Ga3Te2Se in Cm by HSE06@PBE → calculated smallest direct gap 1.264 eV [lab value: Ga3Te2Se (alloy, C2/m): band gap = 1.78 eV (nanostructure, room-temperature photoluminescence)]
GaInSe2 in Cm, no. 8, nanosheet, 1 layer thick by HSE06@PBE → calculated smallest direct gap 2.658 eV
Bi2Sb2SeTe5 in C2/m, no. 12, nanosheet, 1 layer thick by rev-vdW-DF2 → calculated smallest direct gap 1.003 eV
(11-20) SiGe surface in P-3m1, no. 164, slab thickness 11.9 Å, H-passivated by HSEsol → calculated smallest direct gap 1.671 eV
(11-20) YKS2 surface in R-3m, no. 166, 4.1 Å thick layer by GGA-PBE → calculated smallest direct gap 3.027 eV
BaCa2S3 in P-3m1, (11-20) surface, 6.2 Å film by PBE+D4 → calculated smallest direct gap 1.456 eV
(11-20) Al2PSb surface in P3m1, no. 156, 10.2 Å thick layer by HSE06@PBE → calculated smallest direct gap 1.708 eV
(11-20) AlIn2AsSb2 surface in P3m1, no. 156, 4.5 Å thick layer by GGA-PBE → calculated smallest direct gap 1.474 eV
Al2SeS in R3m, no. 160 by HSE06@PBE → calculated smallest direct gap 3.251 eV
(0001) Mg2CaSb2 surface in P-3m1, no. 164, 7.6 Å thick layer by RPBE → calculated smallest direct gap 1.666 eV
(11-20) GaSrSiH surface in P3m1, no. 156, 4.2 Å thick layer by HSE06@PBE → calculated smallest direct gap 1.591 eV
(001) GeSiO4 surface in P21/c, no. 14, 7.1 Å thick layer by SCAN → calculated smallest direct gap 3.566 eV